DFT-PBE run on tantalum monoboride (TaB) in Pnma, No. 62 finished: shear modulus G = 211.9 GPa, modulus of elasticity = 510 GPa
DFT-r2SCAN run on PdLi₂O₂ in Immm, No. 71 finished: shear modulus G = 49 GPa, modulus of elasticity = 126 GPa
DFT-r2SCAN run on MgMn5As4 in P-4m2 finished: volume per atom = 21.2 A^3/atom
DFT-r2SCAN run on stannite copper zinc germanium selenide finished: ρ_calc = 5.54 g/cm^3, cohesive energy = 3.34 eV atom⁻¹; vs experimental value: density = 5.48 g/cm³ (stannite, pycnometry)
DFT-PBE run on Al₃Ni₄Ti₂ in R3̄m, No. 166 finished: compression modulus = 142 GPa
DFT-PBE run on thallium(I) fluoride (TlF) in P6₃/mmc, No. 194 finished: volume per atom = 23.0 A^3/atom; vs experimental value: TlF (Pma2): volume = 21.63 Å³/atom (diffraction)
r2SCAN+rVV10 run on SnMgCs₂Te₄ in I4̄2m, No. 121 finished: magnetization M = 0.00 μB per atom
r2SCAN+U run on LiMoF4 in Pbcn (remark: the magnetic order is undecided) finished: maximum local magnetic moment = 1.71 Bohr magnetons, saturation magnetisation μ_0M_s = 0.00 T, energy of the lowest non-ferromagnetic order relative to the ferromagnetic state = 0.0 meV per magnetic atom
DFT-r2SCAN run on GaCsO₂ in C2/c, No. 15 finished: ρ_calc = 4.51 g/cm^3, cohesive energy = 4.21 eV atom⁻¹
r2SCAN+U run on CrLiGeO₄ in P4₁22, No. 91 finished: calculated energy gap = 3.77 eV
DFT-r2SCAN run on PbIr in P6/mmm, No. 191 finished: ρ_calc = 15.52 g/cm^3, cohesive energy = 4.71 eV atom⁻¹, DOS at the Fermi level = 0.29 per eV per atom
r2SCAN+rVV10 run on MnNi3Be4 in I4/mmm finished: heat of formation = -0.36 eV atom⁻¹
DFT-PBE run on caesium molybdate (Cs₂MoO₄) in Cmcm, No. 63 finished: calculated energy gap = 4.45 eV
r2SCAN+U run on ferric vanadate (FeVO₄) in P2₁/c, No. 14 finished: heat of formation = -2.05 eV atom⁻¹; vs experimental value: FeVO4 (P-1): formation enthalpy = -277.72 kcal/mol (298 K)
r2SCAN+D4 run on AsHBr2 in P21 finished: ρ_calc = 3.96 g/cm^3, energy relative to competing phases = 26 meV per atom
DFT-r2SCAN run on Ru₂MnS₆ in Pnnm, No. 58 finished: magnetization M = 0.00 μB per atom
r2SCAN+rVV10 run on MnRb₂Cl₄F₂ in I4/mmm, No. 139 finished: calculated energy gap = 1.56 eV
DFT-r2SCAN run on iron tetrafluoride (FeF₄) in P2₁/c, No. 14 finished: calculated energy gap = 1.56 eV
DFT-r2SCAN run on C15b Ni₅Hf finished: volume per atom = 12.1 A^3/atom
DFT-r2SCAN run on K2Ni2O3 in I4/mmm finished: maximum local magnetic moment = 1.24 Bohr magnetons, saturation magnetisation μ_0M_s = 0.00 T, energy of the lowest non-ferromagnetic order relative to the ferromagnetic state = -187 meV per magnetic atom
r2SCAN+U+rVV10 run on VNbCl₆ in P3̄1m, No. 162 (remark: the magnetic order is undecided) finished: magnetization M = 0.25 μB per atom
DFT-r2SCAN run on B20 iron monosilicide finished: heat of formation = -0.28 eV atom⁻¹; vs experimental value: formation enthalpy = -18.38 kcal/mol, or -0.3985 eV/atom (298 K)
DFT-PBE run on GaNiTi in P6₃/mmc, No. 194 finished: volume per atom = 13.9 A^3/atom; vs experimental value: GaNiTi (P-62m): volume = 14.08 Å³/atom (diffraction)
r2SCAN+U run on eskolaite (chromium(III) oxide) finished: volume per atom = 9.7 A^3/atom; vs experimental value: volume = 9.64 Å³/atom (diffraction)
r2SCAN+rVV10 run on Tl₂SbAsO₆ in P3̄1c, No. 163 finished: magnetization M = 0.00 μB per atom
r2SCAN+U+V (U and V by linear response) run on CsLiMn2As2 in P4/nmm, element: Mn finished: largest magnetic moment on any atom calculated with r2SCAN+U+V = 4.43 Bohr magnetons
DFT-r2SCAN run on Tl₃Mg₄Gd in Amm2, No. 38 finished: volume per atom = 24.8 A^3/atom
DFT-r2SCAN run on K2SrHfO4 in P2/c finished: ρ_calc = 5.28 g/cm^3, energy relative to competing phases = -16 meV per atom, cohesive energy = 5.46 eV atom⁻¹
r2SCAN+rVV10 run on Bi₂ZnRb₄ in C222₁, No. 20 finished: ρ_calc = 4.43 g/cm^3, energy relative to competing phases = -41 meV per atom, cohesive energy = 1.91 eV atom⁻¹
DFT-HSE06 run on Ag₂NaPO₄ in I4̄2m, No. 121 finished: calculated energy gap = 1.91 eV
r2SCAN+rVV10 run on VCrF₆ in R3̄, No. 148 finished: magnetization M = 0.62 μB per atom
DFT-HSE06 run on AuLaO₃ in C2/c, No. 15 finished: calculated energy gap = 3.16 eV